Simulation summary

1. BaCu3O4 (space group Cmmm): WC calculated band gap 0.00 eV
2. Pt: DFT-PBE density of states within about 0.2 eV of the Fermi level 1.893 states/eV per atom, mean Fermi velocity 4.003 10⁵ m/s
3. AlB2-type MgB2 (space group P6/mmm), uniaxially strained by +3% along [1-100]: DFT-r2SCAN volume 9.8 Å³ per atom [experiment: unstrained MgB2 (P6/mmm): volume 9.68 Å³/atom (diffraction)]
4. WMoSe4, atomically thin sheet, biaxially strained in plane by +2.4%: DFT-PBEsol energy relative to the unstrained cell 14.96 meV/atom, mean in-plane stress, positive in tension 3.226 N/m
5. In2GeSiO7 (space group Cm), uniaxially strained by -2% along [010]: SevenNet-l3i5 (machine-learned potential) energy relative to the unstrained cell 1.778 meV/atom, uniaxial stress, positive in tension -2.191 GPa
6. hexagonal BN, (0001) in-plane biaxial strain of -1.5%: rev-vdW-DF2 volume 8.6 Å³ per atom [experiment: unstrained BN (P63/mmc): volume 9.04 Å³/atom (diffraction)]
7. Ca3AsF3 (space group Pm-3m): DFT-PBEsol shear modulus (Hill average) 32.58 GPa, Young's modulus (Hill average) 79.46 GPa, elastic constant C11 109.8 GPa, elastic constant C12 15.93 GPa, elastic constant C44 25.42 GPa
8. Ba3SrSi8 (space group Cmmm), +1.6% biaxial strain in the (001) plane: DFT-PBEsol volume 24.4 Å³ per atom
9. Ta2Se3Te (space group P3m1): DFT-PBE density of states within about 0.4 eV of the Fermi level 0.575 states/eV per atom
10. In3Ga3AlAs7 (space group R3m): PET-MAD-S 1.6+D3(BJ) (machine-learned potential) volume 24.8 Å³ per atom
11. Hf2ZrTiSe8 (space group I-42m): TASK calculated band gap 0.80 eV
12. VMoSe3S (space group P3m1), at 1 GPa: DFT-HSE06 largest spin moment on one atom 1.117 μB